Simulation summary

When Hf2TiVN4 in P4mm (-2.4% uniaxial strain along [100]) is calculated with revTPSS, the near-Fermi-level density of states (DOS, window half-width ≈ 0.2 eV) is 0.489 states/eV per atom.
When CrZrCN in P4/mmm is calculated with PET-OMat-S (machine-learned potential) (remark: not the ground state), the C$_{44}$ is 118.3 GPa, the Poisson's ratio (Voigt–Reuss–Hill average) is 0.241, the longitudinal sound velocity v$_l$ (polycrystalline) is 7.867 km s⁻¹, the transverse wave speed c$_T$ in a polycrystalline solid is 4.596 km s⁻¹ and the θ$_D$ from the mean sound velocity is 678.5 K.
Experimentally, YAlO3 (P63/mmc) has a volume of 12.34 Å³/atom (diffraction). When hexagonal YAlO3 in P63/mmc is calculated with DFT-PBE, the volume is 12 Å³ per atom.
We ran PET-OMAD-S (machine-learned potential) on ordered MoS$_{0.5}$Se$_{1.5}$ in P$\bar{3}$m1, no. 164 (remark: doubtful: it includes the strain energy of another functional's geometry) and found that its E$_f$ is -0.8 eV/atom.
When an atomically thin sheet of BiSbSeTe$_2$ is calculated with PET-OMat-S (machine-learned potential) (remark: without LO-TO splitting), the top zone-centre optical mode is 175 cm-1.
We ran DFT-PBEsol on Al$_2$TaTi in Amm2, no. 38 (+2% biaxial strain parallel to (010), zero out-of-plane strain) and found that its near-Fermi-level density of states (DOS, window half-width ≈ 0.4 eV) is 0.679 states/eV per atom, its E$_{strain}$ is 12.90 meV atom⁻¹ and its half-trace of the in-plane stress tensor (compression negative) is 6.360 GPa.
When CdHgZnTe3 in P3m1 is calculated with PET-OMAD-S (machine-learned potential), the bulk modulus K is 42 GPa.
Experimentally, unstrained NaBr (Fm-3m) has a band gap of 7.4 eV. When NaBr in Pm-3m (on the lattice of NaCl) is calculated with HSE06@PBE, the theoretical direct band gap is 5.174 eV.